First-principles data

At the r2SCAN meta-GGA level, nickel orthotitanate (Ni2TiO4) (space group Fd-3m) shows a volume of 10.3 Å³ per atom.
Experimentally, unstrained MgTa2O6 (P42/mnm) has a volume of 11.38 Å³/atom (diffraction). At the r²SCAN+SOC level, MgTa2O6 (space group P42/mnm) (+3% uniaxial strain along [110]) shows a volume of 11.6 Å³ per atom.
At the r2SCAN meta-GGA level, MoRuSi (space group Pnma) shows a volume of 13.9 Å³ per atom.
According to PBE0, InGaSTe (space group Ima2) (3 GPa) has a volume of 25.0 Å³ per atom.
According to DFT (PBEsol), Hf3V2In3 (space group Immm) has a volume of 18.9 Å³ per atom.
Experiment gives unstrained GaSe (P63/mmc) a volume of 24.24 Å³/atom (diffraction). According to r²SCAN+D3(BJ), gamma-GaSe (space group R3m) (+1.5% uniaxial strain along [11-20]) has a volume of 24.7 Å³ per atom.
At the PET-OMAD-S (machine-learned potential) level, CsLaSi2O6 (space group P4/mmm) shows a volume of 10.8 Å³ per atom.
According to HSE06 hybrid DFT, Li4Sr4As3P (space group Pm) (at 2 GPa) has a volume of 21.7 Å³ per atom.
Experimentally, FeSn (P6/mmm) has a volume of 18.15 Å³/atom (diffraction). According to DFT (PBEsol), iron monostannide (FeSn) (space group C2/m) (alternating spin-up and spin-down (010) planes) has a volume of 16.8 Å³ per atom.
According to r2SCAN meta-GGA, MgHg2S3 (space group Cm) (Cm site ordering) has a volume of 24.9 Å³ per atom.
According to r²SCAN-L, HfTa (space group Pm-3m) has a volume of 20.0 Å³ per atom.
According to MACE-MPA-0 (machine-learned potential), BaSbAs (space group P21/m) has a volume of 33.3 Å³ per atom.
According to r2SCAN meta-GGA, CsCuAs (space group C2/m) has a volume of 31.4 Å³ per atom.
According to SevenNet-l3i5 (machine-learned potential), NaYZn2Ga2 (space group P-3m1) has a volume of 21.5 Å³ per atom.
According to vdW-DF2, CdZrO3 (space group Pnma) (at 20 GPa) has a volume of 12.3 Å³ per atom.
According to PET-MAD-S 1.6 (machine-learned potential), InAl3N2As2 (space group Cm) (3 GPa) has a volume of 16.6 Å³ per atom.